First-principles data

* Cu4IBr3 (P-43m): PBEsol+U directionally averaged hole effective mass (harmonic mean) 0.497 m₀
* 2H-stannic sulfide (P-3m1), 2D form, 4 layers: r2SCAN+rVV10 directionally averaged hole effective mass (harmonic mean) 2.394 m₀
* In6TeSe2S3 (Cm): PBE+D3(BJ) directionally averaged hole effective mass (harmonic mean) 0.155 m₀, Voigt–Reuss–Hill shear modulus 14.38 GPa, E_Hill 36.66 GPa, highest Gamma-point phonon wavenumber of the calculated cell 266.1 cm⁻¹, In2SeS–In2TeS mixing energy (R3m endmembers as reference) -0.852 meV per atom, Poisson's ratio νH in the Hill approximation 0.274
* ReO3-type aluminium trifluoride: DFT-PBEsol (remark: doubtful) directionally averaged hole effective mass (harmonic mean) 2.646 m₀
* YCl3 (yttrium trichloride) (C2/m), 2D form, 2 layers: LDA (VWN) (remark: doubtful) directionally averaged hole effective mass (harmonic mean) 4.385 m₀
* Mg6P3Br2Cl (R32): DFT-PBE (remark: doubtful) directionally averaged hole effective mass (harmonic mean) 0.534 m₀
* InGa2AlO6 (Cm): LAK (remark: doubtful) directionally averaged hole effective mass (harmonic mean) 4.149 m₀
* SnBiSbTe4 (C2/m), 2D form, 2 layers: DFT (r2SCAN) directionally averaged hole effective mass (harmonic mean) 0.287 m₀
* Ba3SrS6 (Imm2): DFT-PBEsol directionally averaged hole effective mass (harmonic mean) 1.068 m₀
* ZrSn2S6 (C2/m): GLLB-SC directionally averaged hole effective mass (harmonic mean) 0.824 m₀
* ReVS3Te (Pmn21): PBE+D3(BJ) (remark: doubtful: the gap is so narrow that the bands may be inverted) directionally averaged hole effective mass (harmonic mean) 1.359 m₀
* In6Se5S (Cm): PBE+D3(BJ) directionally averaged hole effective mass (harmonic mean) 0.120 m₀
* 4H-gallium monoselenide: r2SCAN+D3(BJ) directionally averaged hole effective mass (harmonic mean) 0.309 m₀ [experiment: GaSe (P63mc): hole mass = 1.33 m_e (film, 2 layers, in the basal plane, room-temperature ARPES)]
* As3N5 (Imm2): DFT-PBEsol directionally averaged hole effective mass (harmonic mean) 1.413 m₀, Voigt–Reuss–Hill shear modulus 60.72 GPa, E_Hill 149.0 GPa, highest Gamma-point phonon wavenumber of the calculated cell 952.4 cm⁻¹, Poisson's ratio νH in the Hill approximation 0.227, aggregate compressional wave velocity VP 5.648 km/s
* Sn2PbGeSi4O16 (Cm): rSCAN directionally averaged hole effective mass (harmonic mean) 1.570 m₀
* Cd2AlCr3S8 (R-3m): WC (remark: doubtful) directionally averaged hole effective mass (harmonic mean) 2.054 m₀
* Mg4Ti2SiGeO12 (R3): RPBE directionally averaged hole effective mass (harmonic mean) 1.633 m₀
* Hf2TiSnO8 (P2): DFT-PBE (remark: doubtful) directionally averaged hole effective mass (harmonic mean) 4.118 m₀
* SnPb2Mg3Se6 (C2/m): DFT-PBE directionally averaged hole effective mass (harmonic mean) 0.245 m₀, Voigt–Reuss–Hill shear modulus 28.30 GPa, E_Hill 72.22 GPa, highest Gamma-point phonon wavenumber of the calculated cell 214.7 cm⁻¹, PbMgSe2–SnMgSe2 mixing energy (R-3m endmembers as reference) 0.615 meV per atom, Poisson's ratio νH in the Hill approximation 0.276
* β-gallium monosulfide, 2D form, 2 layers: PBE+D3(BJ) (remark: doubtful) directionally averaged hole effective mass (harmonic mean) 4.281 m₀
* In2Ga2SSe3 (Cm), 2D form, 2 layers: DFT (r2SCAN) directionally averaged hole effective mass (harmonic mean) 3.060 m₀
* ScTaO4 (scandium orthotantalate) (I41md): DFT-PBEsol directionally averaged hole effective mass (harmonic mean) 2.202 m₀
* Y2TaSbO8 (P2): PW91 (remark: doubtful) directionally averaged hole effective mass (harmonic mean) 3.545 m₀
* BiSbI6 (R3): PBE+D3(BJ) directionally averaged hole effective mass (harmonic mean) 1.361 m₀, Voigt–Reuss–Hill shear modulus 6.98 GPa, E_Hill 17.50 GPa, elastic stiffness coefficient c11 25.25 GPa, elastic stiffness coefficient c12 7.78 GPa
* Zn2InAl3O8 (Cm): DFT (r2SCAN) (remark: doubtful) directionally averaged hole effective mass (harmonic mean) 2.027 m₀
* W3MoO8 (Imm2): PBE+D3(BJ) directionally averaged hole effective mass (harmonic mean) 0.480 m₀
* Cd5HgS3Te2Se (Pm): revPBE+D3(BJ) directionally averaged hole effective mass (harmonic mean) 0.174 m₀, Cd5HgS3Te3–Cd5HgS3Se3 mixing energy (Pm endmembers as reference) 1.721 meV per atom
* NaAg2CuI4 (P-42m): DFT-PBE directionally averaged hole effective mass (harmonic mean) 0.718 m₀, Voigt–Reuss–Hill shear modulus 5.37 GPa, E_Hill 14.94 GPa, highest Gamma-point phonon wavenumber of the calculated cell 159.0 cm⁻¹
* Ba2Sr2Hf3ZrO12 (P-1): DFT (r2SCAN) (remark: doubtful) directionally averaged hole effective mass (harmonic mean) 2.076 m₀
* ZrSn2GeSi2N8 (Pm): DFT-PBEsol (remark: doubtful) directionally averaged hole effective mass (harmonic mean) 1.284 m₀
* AlNbO4 (aluminum orthoniobate) (Cmmm): DFT-PBEsol directionally averaged hole effective mass (harmonic mean) 1.640 m₀
* MgSn3O4 (Amm2): rVV10 directionally averaged hole effective mass (harmonic mean) 0.978 m₀, Voigt–Reuss–Hill shear modulus 20.37 GPa, E_Hill 50.95 GPa